First-principles data

Compound; Symmetry; Case; Theory; Average volume per atom [Å³ per atom]; expt.
NiHI; P63/mmc; -; PET-OMAD-S (machine-learned potential); 16.9; -
CuSe3; P4/mmm, no. 123; -; PET-OMAD-S (machine-learned potential); 21.7; -
ordered In2S1.5Te1.5; C2/m, no. 12; -; r2SCAN+D3(BJ); 27.8; -
NdVO3; Pm-3m, no. 221; at a pressure of 3 GPa; PBEsol; 10.9; NdVO3 (Pm-3m) at ambient pressure: volume = 11.77 Å³/atom (diffraction)